Calculations on LuCdGe [P63/mmc] (on the lattice of LuAuGe) with WC yield a density of states within about 0.2 eV of the Fermi level of 0.402 states/eV per atom. With r2SCAN, we obtain for fluorite-type AuIn2 a density of states within about 0.2 eV of the Fermi level of 0.333 states/eV per atom, a mean Fermi velocity of 11.98 10⁵ m/s, a Drude plasma energy (mean over directions) of 7.557 eV and a resistivity times mean free path, ρλ (mean over directions) of 11.12 10⁻¹⁶ Ω m². Calculations on tetragonal NbGe3 [I4/mmm, No. 139] with WC yield a density of states within about 0.2 eV of the Fermi level of 0.758 states/eV per atom and a mean Fermi velocity of 4.858 10⁵ m/s. Calculations on trigonal barium digermanide [P-3m1, No. 164] with r2SCAN+D3(BJ) yield a density of states within about 0.2 eV of the Fermi level of 0.099 states/eV per atom. With LDA (VWN), we obtain for trigonal Zr2TaC3 [P-3m1, No. 164] a density of states within about 0.2 eV of the Fermi level of 0.256 states/eV per atom. Calculations on Ti2MoCN2 [I4mm] with r2SCAN+SOC yield a density of states within about 0.2 eV of the Fermi level of 0.423 states/eV per atom. Calculations on tetragonal TiWAl2 [P4/mmm, No. 123] (keeping the TiCuAl2 lattice) with PBEsol yield a density of states within about 0.2 eV of the Fermi level of 0.891 states/eV per atom, a Drude plasma energy (mean over directions) of 5.441 eV, a Drude plasma energy (in the basal plane) of 5.262 eV, a Drude plasma energy (along c) of 5.780 eV, a resistivity times mean free path, ρλ (mean over directions) of 8.236 10⁻¹⁶ Ω m² and a resistivity times mean free path, ρλ (in the basal plane) of 8.174 10⁻¹⁶ Ω m². With r2SCAN, we obtain for body-centered cubic vanadium (at a pressure of 8 GPa) a density of states within about 0.2 eV of the Fermi level of 1.595 states/eV per atom, a mean Fermi velocity of 4.322 10⁵ m/s, a Drude plasma energy (mean over directions) of 8.552 eV and a resistivity times mean free path, ρλ (mean over directions) of 3.398 10⁻¹⁶ Ω m². In experiments on V (Im-3m) at ambient pressure, the plasma energy is 5.16 eV (Drude fit by eye to infrared optical constants).